DFT results

Calculations on LuIr2Al (Fm-3m) with r2SCAN yield a cell volume per atom of 16.0 Å³ per atom.
With r2SCAN+D4, we obtain for P2S8 (P1) a cell volume per atom of 24.3 Å³ per atom.
With r2SCAN, we obtain for SrPd2AuZn2 (Imma) a formation enthalpy of -0.64 eV/atom.
With r2SCAN+U, we obtain for Ag2 Fe1 K1 O8 V2 (P-3, no. 147) a ρ of 4.75 g/cm³ and a ΔE vs. competing phases of -7 meV atom⁻¹.
With r2SCAN, we obtain for molybdic oxide (MoO3) (I4/m, no. 87) (without spin polarization) a formation enthalpy of -2.01 eV/atom. In experiments on MoO3 (Pnma), the formation enthalpy is -745.3 kJ/mol (298 K, Kubaschewski thermochemical tables).
Calculations on rubidium hexafluoroscandate (Rb3ScF6) (Fm-3m, no. 225) with HSE06 yield a calculated energy gap of 8.17 eV.
Calculations on P3 S1 U3 (Cc, no. 9) with r2SCAN yield a net magnetic moment μ of 1.00 μB per atom.
With r2SCAN+rVV10, we obtain for Cl1 Ta1 Te1 (P31m, no. 157) a ρ of 7.48 g/cm³, a ΔE vs. competing phases of 204 meV atom⁻¹ and a crystal binding energy relative to isolated atoms of 4.81 eV/atom.
Calculations on Li1 O12 Re4 (I4/mmm, no. 139) with r2SCAN yield a formation enthalpy of -1.80 eV/atom.
With G0W0 from r2SCAN (with r2SCAN's spin-orbit coupling added), we obtain for Cl2 Na1 Tl1 (R-3m, no. 166) a calculated lowest direct G₀W₀ quasiparticle gap including SOC of 5.54 eV and a calculated E_g,dir − E_g (G0W0+SOC) of 0.70 eV.
With r2SCAN+U, we obtain for Fe1 O4 Sm1 Sr1 (I4mm, no. 107) a ρ of 6.50 g/cm³ and a ΔE vs. competing phases of 34 meV atom⁻¹.
Calculations on UScAl4 (F-43m) with PBE yield a cell volume per atom of 19.2 Å³ per atom.
Calculations on Li3CuCl4 (I-42m) with r2SCAN yield a net magnetic moment μ of 0.00 μB per atom.
With r2SCAN, we obtain for Ba2 Ir1 Mg1 O6 (Fm-3m, no. 225) a cell volume per atom of 13.2 Å³ per atom.
Calculations on As1 Tl1 Zn1 (P6_3/mmc, no. 194) with r2SCAN+rVV10 yield a ρ of 7.76 g/cm³, a ΔE vs. competing phases of 11 meV atom⁻¹, a crystal binding energy relative to isolated atoms of 2.50 eV/atom and an electronic DOS g(E_F) of 0.09 per eV per atom.
With PBE, we obtain for rhombohedral LaNiO3 a cell volume per atom of 11.5 Å³ per atom. As measured, LaNiO3 (R-3c) has a volume of 11.25 Å³/atom (diffraction).
Calculations on Cs2GdInO4 (P21) with r2SCAN yield a formation enthalpy of -2.21 eV/atom.
With PBE, we obtain for lithium fluorosilicate (Li2SiF6) (P312, no. 149) a ρ of 2.76 g/cm³, a ΔE vs. competing phases of 22 meV atom⁻¹ and a crystal binding energy relative to isolated atoms of 4.73 eV/atom. In experiments on Li2SiF6 (hexagonal, P321), the density is 2.8 g/cm³.
With r2SCAN, we obtain for Br3 Cd1 Cs2 I1 (Cc, no. 9) a ρ of 3.90 g/cm³, a ΔE vs. competing phases of 15 meV atom⁻¹ and a crystal binding energy relative to isolated atoms of 2.67 eV/atom.
With r2SCAN, we obtain for TiTaSi (P4/nmm) a net magnetic moment μ of 0.00 μB per atom.
Calculations on MnFe2O4 (R3m) with r2SCAN+U yield a calculated energy gap of 0.67 eV. As measured, MnFe2O4 (Fd-3m) has a band gap of 1.5 eV (nanostructure, 6 nm, diffuse reflectance).
With r2SCAN+rVV10, we obtain for Br6 La1 Na3 (P-31c, no. 163) a net magnetic moment μ of 0.00 μB per atom.
Calculations on Ca1 Ni3 O4 (Pm-3n, no. 223) with r2SCAN+U yield a ρ of 5.90 g/cm³.
With the learned potential PET-OMATPES, at its own relaxed structure and not DFT's, we obtain for Fe1 H6 V2 (Fm-3m, no. 225) an equilibrium volume predicted by a machine-learned interatomic potential of 6.26 Å³ per atom, a formation energy from a machine learning potential at its own optimized geometries of 0.010 eV/atom and a MLIP energy above competing phases (MLIP-relaxed structures) of 170 meV atom⁻¹.